Formula	Space group	Case	Functional	Result	measured
CNSI	#4	-	r²SCAN+D4	volume 26.0 Å³/atom	-
Tl3InBr6	P21/c	-	HSE06	computed band gap 2.93 eV	-
Mg(N3)2	P2/m	-	r²SCAN	magnetic moment 0.00 μB per atom	-
Cs2Al2Sn3O10	#12	-	r²SCAN	mass density 6.11 g/cm³; energy above the convex hull of competing phases 85 meV atom⁻¹; cohesive energy per atom 4.96 eV/atom	-
ScNi4B2	#65	-	r²SCAN	magnetic moment 0.00 μB per atom	-
K4SBr2	#166	-	G0W0 with the Bethe-Salpeter equation (from r²SCAN)	computed E_g^opt (G0W0+BSE) 3.71 eV; energy of the lowest-lying direct excitonic state at the G₀W₀+BSE level 3.73 eV; computed exciton binding energy included in the optical gap 0.62 eV	-
LiEuP	#194	-	PBE	magnetic moment 2.33 μB per atom	-
CsMnP	#129	-	PBE	mass density 3.55 g/cm³; energy above the convex hull of competing phases -20 meV atom⁻¹; cohesive energy per atom 3.13 eV/atom; density of states at the Fermi level 0.58 per eV per atom	-
GeAs	P63/mmc	-	optB86b-vdW	computed band gap 0.00 eV	GeAs (monoclinic layered, C2/m): band gap = 0.8 eV (single crystal, 77 K, scanning tunnelling spectroscopy)
Ni3TeO6-type Mn2ScSbO6	-	-	r²SCAN	ΔE_f -2.31 eV/atom	-
SrEuCo4As4	#65	-	r²SCAN	modulus of rigidity 38 GPa; tensile modulus 96 GPa	-
CaNi2Al3	P6/mmm	-	r²SCAN	B_0 103 GPa	-
BaSnF4 (barium tetrafluorostannate)	#123	-	r²SCAN	computed minimum direct energy gap 4.43 eV	-
CaFe2P2	I4/mmm	-	PBE	magnetic moment 0.00 μB per atom	-
Ni3CuAlSi3	#25	-	r²SCAN	B_0 166 GPa	-
Sr5PdSn4	#2	-	r²SCAN	magnetic moment 0.00 μB per atom	-
MnCl	P63/mmc	-	r²SCAN+U	volume 25.1 Å³/atom	-
SrVHO2	#123	-	HSE06	electronic band gap at the HSE06 level 2.21 eV	-
RbAg4Br5	#216	-	HSEsol	magnetic moment 0.00 μB per atom	-
Re6BeB2	P6222	-	r²SCAN	B_0 379 GPa	-
K2Y4Cu4Se9	#12	-	HSE06	computed minimum direct energy gap 1.76 eV	-
Li2ZnBO2(BO3)	#36	gap: HSE06, wavelength: 589, thickness: 500	r²SCAN with independent particles and HSE06's gap, at 589 nm	sub-direct-gap refractive index n(589 nm) 1.66; Δn at 589 nm (for hν < direct E_g) 0.070	-
Fe2O2(SO4)	#160	-	r²SCAN+U	volume 12.4 Å³/atom	-
(SOCl2)(PO2Cl3)	P1	-	r²SCAN+D4	ΔE_f -0.90 eV/atom	-